Compound	Space group	Functional	Debye temperature (elastic) [K]	experiment
In<sub>3</sub>PAsSb	Cm	GGA-PBEsol	236.8	-
GaAlSe<sub>3</sub>	Cc	GGA-PBE	237.6	-
ordered ZnS<sub>0.25</sub>Se<sub>0.25</sub>Te<sub>0.5</sub>	P3m1	GGA-PBEsol	253.4	-
La<sub>2</sub>ScAlO<sub>6</sub>	R-3	MACE-MPA-0+D3(BJ) (machine-learned potential)	521.6	-
W<sub>2</sub>Cr<sub>2</sub>P<sub>3</sub>N	P3m1	PET-OMat-S (machine-learned potential)	473.9	-
K<sub>3</sub>AuSi<sub>4</sub>	Pmmn	PET-MAD-S 1.6 (machine-learned potential)	210.2	-
Li4AgCl5	I4/mmm	GGA-PBE	279.8	-
YInScAlN<sub>4</sub>	Cm	GGA-PBE	420.4	-
CaLaIn<sub>2</sub>	I4/mmm	PET-OMat-S (machine-learned potential)	210.0	-
Na4BrF3	Pm-3m	GGA-PBE	337.6	-
Lu3Sc5Te	P-62m	SevenNet-0 (machine-learned potential)	165.7	-
ordered Sn<sub>0.5</sub>Ge<sub>0.5</sub>Al<sub>0.5</sub>In<sub>0.5</sub>O<sub>3</sub>	R3	SevenNet-0 (machine-learned potential)	388.8	-
Ba2SnAs2	Cmc21	GGA-PBEsol	190.6	-
Sn<sub>3</sub>PbSe<sub>4</sub>	Pm-3m	PET-MAD-S 1.6 (machine-learned potential)	212.3	-
GaAlN2	Pmn21	GGA-PBE	728.1	-
AgCuCl<sub>2</sub>	P3m1	GGA-PBE	141.0	-
ordered ScIn<sub>0.25</sub>Ga<sub>0.25</sub>Al<sub>0.5</sub>O<sub>3</sub>	R3	MACE-MPA-0+D3(BJ) (machine-learned potential)	653.2	-
ordered Sn<sub>0.25</sub>Si<sub>0.5</sub>Ge<sub>0.25</sub>	Fmm2	r²SCAN	349.2	-
ordered Hf<sub>0.75</sub>Ti<sub>0.25</sub>N	Pm-3m	SevenNet-l3i5 (machine-learned potential)	483.2	-
ordered Al<sub>0.25</sub>In<sub>0.5</sub>Ga<sub>0.25</sub>P	Pm	GFN1-xTB (tight binding)	327.3	-
ordered Ta<sub>0.5</sub>Nb<sub>0.5</sub>	P2<sub>1</sub>/m	GGA-PBEsol	266.3	Ta0.5Nb0.5 (alloy, Im-3m): Debye temperature = 239 K (calorimetric, T³ term of normal-state heat capacity)
ordered In<sub>0.5</sub>Al<sub>0.5</sub>P<sub>0.75</sub>Sb<sub>0.25</sub>	Amm2	PET-OMAD-S (machine-learned potential)	304.1	-
MoRuAl<sub>4</sub>	Cmmm	GGA-PBE	365.6	-
ordered CdTe<sub>0.375</sub>S<sub>0.125</sub>Se<sub>0.5</sub>	R3m	Stillinger-Weber (force field)	229.6	-
ZrVZn	Imma	PET-OMat-S (machine-learned potential)	375.9	-
PbTaSi<sub>2</sub>C<sub>2</sub>Ge<sub>2</sub>	P2	PET-MAD-S 1.6 (machine-learned potential)	297.4	-
CuAu-ordered GaSb<sub>0.5</sub>As<sub>0.5</sub>	-	GGA-PBEsol	282.0	-
RuIr<sub>2</sub>NiSi<sub>8</sub>	Cmmm	PET-OMat-S (machine-learned potential)	339.1	-
SrMgO<sub>4</sub>	P2<sub>1</sub>/c	MACE-MPA-0 (machine-learned potential)	441.1	-
In<sub>2</sub>ScGa<sub>3</sub>N<sub>6</sub>	Cm	MACE-MPA-0 (machine-learned potential)	446.5	-
V<sub>2</sub>CoNiSi<sub>8</sub>	C2/m	MACE-MPA-0 (machine-learned potential)	507.5	-
TiVO<sub>4</sub>	Cmcm	SevenNet-0 (machine-learned potential)	407.4	-